r2SCAN+SOC predicts that YZn6Ga2 (P4/mmm, tetragonal) has an average DOS within approximately ±0.4 eV of the Fermi level of 0.222 states/eV per atom.

PBEsol+DMFT gives a 2D slab of HfTaV2S8 (P2/m, monoclinic) (1-layer slab) a largest long-lived d-shell local moment in the paramagnetic state of 1.161 μB, a maximum instantaneous local moment of a d shell of 2.021 μB and an effective mass enhancement of 2.086.

HSE predicts that O-site As (As(O)) (2-fold site) in palmierite-type Ba3Nb2O8 (1 in every 16 substituted) has a calculated largest energy gap near the Fermi level of 2.716 eV, a net magnetic moment of the simulation cell (spin only) of 1 μB and a largest atomic spin magnetic moment of 0.357 μB.

GGA-PBEsol gives V2Mo2Al3 (R-3m, rhombohedral) an average DOS within approximately ±0.4 eV of the Fermi level of 0.603 states/eV per atom.

r²SCAN gives BaMg2PtAu (100) (I4mm, tetragonal) (d_slab = 6.6 Å) (remark: doubtful) a work function of 3.28 eV.

GGA-PBEsol gives Pt7Cu2 (P-31m) an average DOS within approximately ±0.4 eV of the Fermi level of 1.098 states/eV per atom.

MACE-MPA-0 (machine-learned potential) predicts that Ag6InAl (R-3) has a G_VRH of 16.10 GPa, a Young's modulus (Voigt–Reuss–Hill average) of 44.84 GPa, an elastic constant C11 of 98.66 GPa, an elastic constant C12 of 59.04 GPa, an elastic constant C13 of 51.45 GPa and an elastic constant C33 of 105.3 GPa.

rMS-RPBEl gives Cu2PS4 (101) (I-42m, tetragonal) (d_slab = 13.8 Å) a work function of 5.62 eV.

GGA-PBEsol gives WCr2 (Fd-3m, cubic) an average DOS within approximately ±0.4 eV of the Fermi level of 1.298 states/eV per atom.

r2SCAN+D3(BJ) gives Te2O3F2 (P-1) an average volume per atom of 14.4 Å³ per atom.

r²SCAN predicts that Sc3GeS2 (11-20) (P-3m1, trigonal) (d_slab = 5.6 Å) has an average DOS within approximately ±0.2 eV of the Fermi level of 0.629 states/eV per atom.

HSE predicts that BaPdAs (11-20) (P-6m2, hexagonal) (d_slab = 6.5 Å) has an average DOS within approximately ±0.2 eV of the Fermi level of 0.441 states/eV per atom.

HSE gives a neutral As vacancy (site 2 of 3) in Al6As5Sb (C222) (24-atom cell, from the pure elements) (remark: doubtful: it includes the strain energy of another functional's geometry) a ΔE_f of 4.32 eV.

PBEsol+SOC gives UFe4Al8 (C2/m, monoclinic) an average DOS within approximately ±0.4 eV of the Fermi level of 0.926 states/eV per atom, a largest atomic spin magnetic moment of 1.306 μB and a magnitude of the largest atomic orbital magnetic moment of 1.238 μB. In experiments on UFe4Al8 (I4/mmm), the ordered moment is 1.08 μB (for Fe, the antiferromagnetic component of a canted Fe moment, at 4.2 K, by neutron diffraction, on a single crystal).

PET-OMat-S (machine-learned potential) gives Si-site B (B(Si)) in MgCu2SiSe4 (Pmn2_1, orthorhombic) (1 in every 4 substituted) a ΔE_sub of 0.95 eV.

GGA-PBEsol predicts that a neutral Pd-on-In antisite defect (Pd(In)) (next to 7 Pd and 1 Pt) in PtPd3In4 (R-3m, rhombohedral) (pure-element reservoirs, 32-atom supercell) (remark: doubtful) has a ΔE_f of 0.22 eV.